Formula & Symmetry & System & measured & Functional & Result \\
\hline
SnSi2CGe2 & P3m1, #156 & - & - & DFT-PBE & unit cell dimension a 3.786 Å; length of lattice vector c 9.739 Å; mass density 4.562 g/cc; average nearest-neighbor distance 2.298 Å \\
SrCo3P & P4/nmm & - & - & DFT-PBE & unit cell dimension a 5.644 Å; length of lattice vector c 4.868 Å \\
VNbO4 & P21, #4 & uniaxial strain ε = +2% along [100] & - & DFT-PBEsol & unit cell dimension a 5.638 Å; lattice constant b 4.638 Å; length of lattice vector c 5.576 Å; mass density 5.300 g/cc; average nearest-neighbor distance 1.981 Å; shortest Nb–neighbor distance in the first coordination shell 1.982 Å \\
MoFeB8 & C2/m & -2.25% uniaxial strain along [010] & - & DFT-PBE & unit cell dimension a 7.390 Å; lattice constant b 2.939 Å; length of lattice vector c 7.300 Å; mass density 5.043 g/cc; average nearest-neighbor distance 1.810 Å; shortest B–neighbor distance in the first coordination shell 1.719 Å \\
HfWN2 & P-6m2 & P-6m2 order with 25% unlike pairs & - & DFT-PBE & unit cell dimension a 2.946 Å; length of lattice vector c 5.917 Å; mass density 14.57 g/cc; average nearest-neighbor distance 2.209 Å \\
Fe3Co & Cmmm, #65 & uniaxial strain ε = -1.5% along [001] & - & DFT (LDA) & unit cell dimension a 2.769 Å; lattice constant b 3.895 Å; length of lattice vector c 7.680 Å; mass density 9.082 g/cc; average nearest-neighbor distance 2.366 Å; shortest Co–neighbor distance in the first coordination shell 2.364 Å \\
Mg2TiGeO6 & R3 & +0.8% biaxial strain in the (0001) plane & - & DFT-PBE & unit cell dimension a 5.103 Å; length of lattice vector c 13.85 Å; mass density 4.227 g/cc; average nearest-neighbor distance 1.925 Å; shortest Ge–neighbor distance in the first coordination shell 1.875 Å; first-shell Ge bond distance (max.) 2.026 Å \\
RuCoNiSi6 & I4mm, #107 & under an applied pressure of 4.5 GPa & - & DFT-r2SCAN & unit cell dimension a 3.741 Å; length of lattice vector c 16.79 Å; mass density 5.472 g/cc; average nearest-neighbor distance 2.302 Å; shortest Co–neighbor distance in the first coordination shell 2.268 Å; first-shell Co bond distance (max.) 2.295 Å \\
W2MoO9 & Cmmm, #65 & uniaxial strain ε = -1.5% along [010] & - & DFT-PBE & unit cell dimension a 7.485 Å; lattice constant b 12.70 Å; length of lattice vector c 3.832 Å; mass density 5.541 g/cc; average nearest-neighbor distance 1.908 Å; shortest O–neighbor distance in the first coordination shell 1.897 Å \\
GeSiCSn & R3m, #160 & (10-10) plane strained biaxially by -2.4% & - & DFT-PBE & unit cell dimension a 3.760 Å; length of lattice vector c 37.19 Å; mass density 5.193 g/cc; average nearest-neighbor distance 2.150 Å; shortest Si–neighbor distance in the first coordination shell 1.898 Å; first-shell Si bond distance (max.) 2.368 Å \\
PtGe2 & Pnnm, #58 & (001) plane strained biaxially by +2% & PtGe2 (Pnnm): a = 5.779, b = 6.197, c = 2.914 Å (diffraction, on the paper's own axes) & DFT-r2SCAN & unit cell dimension a 5.877 Å; lattice constant b 6.339 Å; length of lattice vector c 2.897 Å; mass density 10.47 g/cc; average nearest-neighbor distance 2.538 Å; shortest Ge–neighbor distance in the first coordination shell 2.532 Å \\
Lu6Fe7Cu16 & Fm-3m & - & - & DFT-PBE & unit cell dimension a 12.01 Å \\
Ag3BO3 & R32 & - & a = 9.873, c = 3.381 Å (single crystal, X-ray diffraction) & DFT-r2SCAN & unit cell dimension a 10.08 Å; length of lattice vector c 3.181 Å; mass density 6.803 g/cc; average nearest-neighbor distance 1.718 Å; shortest B–neighbor distance in the first coordination shell 1.375 Å; first-shell B bond distance (max.) 1.375 Å \\
NaMnInF6 & P321 & - & - & PBE+U & unit cell dimension a 9.492 Å; length of lattice vector c 4.984 Å \\
YScInN3 & P-3m1, #164 & (0001) plane strained biaxially by +2% & - & DFT-PBE & unit cell dimension a 3.410 Å; length of lattice vector c 16.08 Å; mass density 5.962 g/cc; average nearest-neighbor distance 2.365 Å; shortest N–neighbor distance in the first coordination shell 2.308 Å; first-shell N bond distance (max.) 2.432 Å \\
EuPr2S4 & I-42d, #122 & - & - & PBE+U & unit cell dimension a 8.718 Å; length of lattice vector c 8.702 Å \\
Al4N3P & P3m1, #156 & - & - & r2SCAN+D3(BJ) & unit cell dimension a 3.115 Å; average nearest-neighbor distance 1.975 Å \\
LiMg6MnO8 & P4/mmm & - & - & DFT-PBEsol & unit cell dimension a 4.196 Å; length of lattice vector c 8.399 Å; mass density 3.769 g/cc; average nearest-neighbor distance 2.024 Å \\
MnCu7Sb4 & Amm2, #38 & uniaxial strain ε = +2% along [001] & - & DFT-PBE & unit cell dimension a 4.006 Å; lattice constant b 7.984 Å; length of lattice vector c 12.67 Å; mass density 8.087 g/cc; average nearest-neighbor distance 2.649 Å; shortest Mn–neighbor distance in the first coordination shell 2.609 Å \\
TiSi5C6 & P3m1 & - & - & DFT-r2SCAN & unit cell dimension a 3.109 Å; length of lattice vector c 15.44 Å; mass density 3.343 g/cc; average nearest-neighbor distance 1.899 Å \\
Cs & Im-3m & -1.5% biaxial strain in the (111) plane & unstrained Cs (bcc, Im-3m): a = 6.05 Å, density = 1.88 g/cm³ (293 K) & DFT-PBEsol & unit cell dimension a 5.976 Å; mass density 2.069 g/cc; average nearest-neighbor distance 5.141 Å; shortest Cs–neighbor distance in the first coordination shell 5.141 Å; first-shell Cs bond distance (max.) 5.279 Å; strain component in the direction normal to (111) 1.493 % \\
NiCoIn & P63/mmc, #194 & - & - & DFT-PBE & unit cell dimension a 4.342 Å; length of lattice vector c 5.176 Å; mass density 9.136 g/cc; average nearest-neighbor distance 2.534 Å \\
La11Ni4Hg9 & Cmmm, #65 & - & - & DFT-PBE & unit cell dimension a 14.95 Å; lattice constant b 22.45 Å; length of lattice vector c 3.816 Å \\
BaSrZr2O6 & P4/mmm & - & - & DFT (LDA) & unit cell dimension a 4.122 Å; length of lattice vector c 8.242 Å; mass density 5.969 g/cc; average nearest-neighbor distance 2.222 Å \\
AlB2-type NbB2 & P6/mmm & +1% uniaxial strain along [1-100] & unstrained NbB2 (AlB2 type (C32), P6/mmm): a = 3.089, c = 3.303 Å (ideal composition, X-ray diffraction); unstrained NbB2 (hexagonal, P6/mmm): density = 6.97 g/cm³ & DFT-r2SCAN & unit cell dimension a 3.124 Å; length of lattice vector c 3.310 Å; mass density 6.833 g/cc; average nearest-neighbor distance 2.009 Å; shortest B–neighbor distance in the first coordination shell 1.793 Å; first-shell B bond distance (max.) 1.810 Å \\
SiO2 & P6222, #180 & under an applied pressure of 4 GPa & SiO2 (high-quartz, P6422) at ambient pressure: a = 5.02, c = 5.48 Å (high-temperature form); SiO2 (β-quartz, P6222) at ambient pressure: density = 2533 kg/m³ (high-temperature phase) & DFT-PBE & unit cell dimension a 5.071 Å; length of lattice vector c 5.579 Å; mass density 2.409 g/cc; average nearest-neighbor distance 1.622 Å; shortest Si–neighbor distance in the first coordination shell 1.622 Å; first-shell Si bond distance (max.) 1.622 Å \\
fluorite PbF2 & - & - & a = 5.931 Å (fluorite), density = 7.77 g/cm³ (β, fluorite) & DFT (LDA) & unit cell dimension a 5.812 Å; mass density 8.294 g/cc; average nearest-neighbor distance 2.517 Å \\
Sc2GaAlO6 & R3 & at 5 GPa & - & DFT-PBEsol & unit cell dimension a 5.092 Å; length of lattice vector c 13.28 Å; mass density 4.721 g/cc; average nearest-neighbor distance 1.923 Å; shortest Al–neighbor distance in the first coordination shell 1.866 Å; first-shell Al bond distance (max.) 1.958 Å \\
CdZnO2 & Cm, #8 & (001) plane strained biaxially by +2% & - & DFT-PBEsol & unit cell dimension a 17.91 Å; lattice constant b 3.428 Å; length of lattice vector c 5.849 Å; mass density 6.229 g/cc; average nearest-neighbor distance 2.030 Å; shortest Zn–neighbor distance in the first coordination shell 1.956 Å \\
Ta3NbS8 & Pmm2, #25 & (010) plane strained biaxially by +0.5% & - & PBE+D3(BJ) & unit cell dimension a 3.315 Å; lattice constant b 11.63 Å; length of lattice vector c 5.751 Å; mass density 6.681 g/cc; average nearest-neighbor distance 2.467 Å; shortest Ta–neighbor distance in the first coordination shell 2.457 Å \\
AgCu11Al4 & P-4m2, #115 & under an applied pressure of 9 GPa & - & DFT-PBE & unit cell dimension a 3.617 Å; length of lattice vector c 14.96 Å; mass density 7.762 g/cc; average nearest-neighbor distance 2.558 Å; shortest Ag–neighbor distance in the first coordination shell 2.558 Å; first-shell Ag bond distance (max.) 2.694 Å \\
In3P2Sb & F222, #22 & - & - & DFT-PBEsol & unit cell dimension a 6.090 Å; lattice constant b 6.091 Å; length of lattice vector c 18.29 Å; mass density 5.171 g/cc; average nearest-neighbor distance 2.609 Å \\